DFT results

2H-indium arsenide was studied in DFT (PBEsol) (remark: without LO-TO splitting), where its highest-frequency Γ mode without LO–TO splitting equals 218 cm⁻¹. When InAs (P63mc) is measured, the highest zone-centre phonon is 217.2 cm⁻¹ (nanostructure, 78 K, Raman scattering). Within MACE-MPA-0 (machine-learned potential), RuMnCoSi in F-43m (remark: without LO-TO splitting) is found to have a highest-frequency Γ mode without LO–TO splitting of 302 cm⁻¹. Within DFT (PBE), alpha-cristobalite silica (uniaxial [110] strain of +2%, laterally clamped) (remark: without LO-TO splitting) is found to have a highest-frequency Γ mode without LO–TO splitting of 1176 cm⁻¹. In the lab, unstrained SiO2 (P41212) shows a highest zone-centre phonon of 1196 cm⁻¹ (powder, infrared spectroscopy). tetragonal Cd2PbGeAs4 in I-4 was studied in PET-OMat-S (machine-learned potential) (remark: without LO-TO splitting), where its highest-frequency Γ mode without LO–TO splitting equals 231 cm⁻¹. A sheet of HfSeO (+1% biaxial strain in its plane) was studied in r2SCAN meta-GGA (remark: without LO-TO splitting), where its highest-frequency Γ mode without LO–TO splitting equals 455 cm⁻¹. Within DFT (PBEsol), ZnO in F-43m (+3.6% shear strain between [001] and [110]) (remark: without LO-TO splitting) is found to have a highest-frequency Γ mode without LO–TO splitting of 388 cm⁻¹. When unstrained ZnO (P63mc) is measured, the highest zone-centre phonon is 551.7 cm⁻¹ (single crystal, 10 K, inelastic neutron scattering). tetragonal CuRhO2 in I41/amd was studied in revPBE (remark: without LO-TO splitting), where its highest-frequency Γ mode without LO–TO splitting equals 455 cm⁻¹. trigonal Cu2ScAlO4 in P-3m1 was studied in rigid-ion Morse (force field) (remark: without LO-TO splitting), where its highest-frequency Γ mode without LO–TO splitting equals 918 cm⁻¹. pyrochlore Lu2Zr2O7 in Fd-3m was studied in DFT (PBEsol) (remark: without LO-TO splitting), where its highest-frequency Γ mode without LO–TO splitting equals 774 cm⁻¹. trigonal magnesium germanium nitride (MgGeN2) in P3m1 (under +2.25% shear between [1-100] and [0001]) was studied in PET-MAD-S 1.6+D3(BJ) (machine-learned potential) (remark: without LO-TO splitting), where its highest-frequency Γ mode without LO–TO splitting equals 858 cm⁻¹. monoclinic KCuH2O2 in C2 was studied in MACE-MPA-0+D3(BJ) (machine-learned potential) (remark: without LO-TO splitting), where its highest-frequency Γ mode without LO–TO splitting equals 3512 cm⁻¹. rhombohedral ZrNb3WC5 in R3m was studied in PET-MAD-S 1.6 (machine-learned potential) (remark: without LO-TO splitting), where its highest-frequency Γ mode without LO–TO splitting equals 638 cm⁻¹. Within DFT (PBEsol), CaCl2-type calcium bromide (-0.5% uniaxial strain parallel to [010]) (remark: without LO-TO splitting) is found to have a highest-frequency Γ mode without LO–TO splitting of 213 cm⁻¹. InLiO in P4/mmm was studied in DFT (PBEsol) (remark: without LO-TO splitting), where its highest-frequency Γ mode without LO–TO splitting equals 368 cm⁻¹. Within MACE-MPA-0 (machine-learned potential), Au2PdSn in Fm-3m (remark: without LO-TO splitting) is found to have a highest-frequency Γ mode without LO–TO splitting of 120 cm⁻¹. Sn4SiSe10 in P-3m1 was studied in MACE-MPA-0+D3(BJ) (machine-learned potential) (remark: without LO-TO splitting), where its highest-frequency Γ mode without LO–TO splitting equals 337 cm⁻¹. tetragonal PbNbO3 in I4/m was studied in SevenNet-l3i5 (machine-learned potential) (remark: doubtful: it relaxed to a cell whose proportions differ from the given one's by over 8%; without LO-TO splitting), where its highest-frequency Γ mode without LO–TO splitting equals 693 cm⁻¹. antiperovskite Sr3NSb was studied in r2SCAN meta-GGA (remark: without LO-TO splitting), where its highest-frequency Γ mode without LO–TO splitting equals 250 cm⁻¹. Within PET-OMAD-S (machine-learned potential), cubic cesium chloride (CsCl) in Pm-3m (biaxial ε_∥ = -4.5%, (110) plane) (remark: without LO-TO splitting) is found to have a highest-frequency Γ mode without LO–TO splitting of 136 cm⁻¹. Measurements on CsCl (Pm-3m) find a highest zone-centre phonon of 101 cm⁻¹ (film, far-infrared transmission). Within MACE-MPA-0+D3(BJ) (machine-learned potential), double perovskite La2CrFeO6 in R-3 (remark: without LO-TO splitting) is found to have a highest-frequency Γ mode without LO–TO splitting of 547 cm⁻¹. Within GFN1-xTB (tight binding), trigonal Ge3Si5 in P3m1 (ε_biax = -1.5% in the (0001) plane, all other strains zero) (remark: without LO-TO splitting) is found to have a highest-frequency Γ mode without LO–TO splitting of 466 cm⁻¹. Within MACE-MPA-0 (machine-learned potential), monoclinic TaNb7C4N4 in C2 (remark: without LO-TO splitting) is found to have a highest-frequency Γ mode without LO–TO splitting of 559 cm⁻¹. L10 NiZn was studied in DFT (PBEsol) (remark: without LO-TO splitting), where its highest-frequency Γ mode without LO–TO splitting equals 278 cm⁻¹. Within PET-OMAD-S (machine-learned potential), tetragonal VMoS5 in I4mm (remark: without LO-TO splitting) is found to have a highest-frequency Γ mode without LO–TO splitting of 527 cm⁻¹.